Calculated properties

HSE06@PBE run on Ge3Si3N8 in C2, #5, -4.5% uniaxial strain along [001] finished: calculated bandgap = 4.25 eV
DFT (PBE) run on RuNi2Ga intermetallic in Fm-3m, #225, at 4 GPa finished: calculated bandgap = 0.00 eV
DFT (PBE) run on Ta3VC4 (tantalum vanadium carbide) in P2_1/m, #11, +2% biaxial strain in the (001) plane, other dimensions held finished: calculated bandgap = 0.00 eV
DFT (PBE) run on InGaAlN3 (indium gallium aluminum nitride) in P3m1, #156, +2.25% biaxial strain in the (0001) plane, other dimensions held finished: calculated bandgap = 0.61 eV
GW (G₀W₀@PBEsol) run on Sc3InAlN5 (scandium indium aluminum nitride) in Cm, #8 finished: calculated bandgap = 2.31 eV
DFT (PBEsol) run on MgGeSb2 in Pna2_1, #33 finished: calculated bandgap = 0.37 eV
GLLB-SC run on WSSe in P3m1, #156 finished: calculated bandgap = 0.75 eV [observed: WSSe (P3m1): optical gap 1.84 eV (film, 1 layer, photoluminescence band centre)]
DFT (PBE) run on LaAgAl3 intermetallic in I4mm, #107, on the lattice of LaCuAl3 finished: calculated bandgap = 0.00 eV
r2SCAN0 run on Pb2HfTiO6 in P4mm finished: calculated bandgap = 3.87 eV
HSE06@PBE run on Y4HfZrO10 (yttrium hafnium zirconium oxide) in Amm2, #38 finished: calculated bandgap = 5.87 eV
HSE06@PBE run on WMoTe4 in Cm, at 3 GPa finished: calculated bandgap = 0.85 eV
HSE06 hybrid DFT run on AlB3N2P2, sheet finished: calculated bandgap = 2.64 eV
r2SCAN meta-GGA run on β-quartz GeO2 in P6_222, #180 finished: calculated bandgap = 3.67 eV [observed: GeO2 (rutile, P42/mnm): band gap 4.68 eV]
DFT-LDA run on AlN (aluminum nitride), +1.6% biaxial strain in the (10-10) plane finished: calculated bandgap = 4.04 eV [observed: unstrained AlN (adamantine, P63mc): band gap 6.2 eV (300 K)]
DFT (PBEsol) run on beta-Si3N4, -0.8% biaxial strain in the (10-10) plane finished: calculated bandgap = 4.34 eV [observed: unstrained Si3N4 (amorphous): band gap 5.0 eV (approximate value)]
AM05 run on Al2GaP3 in Cc, +3% biaxial strain in the (001) plane finished: calculated bandgap = 1.32 eV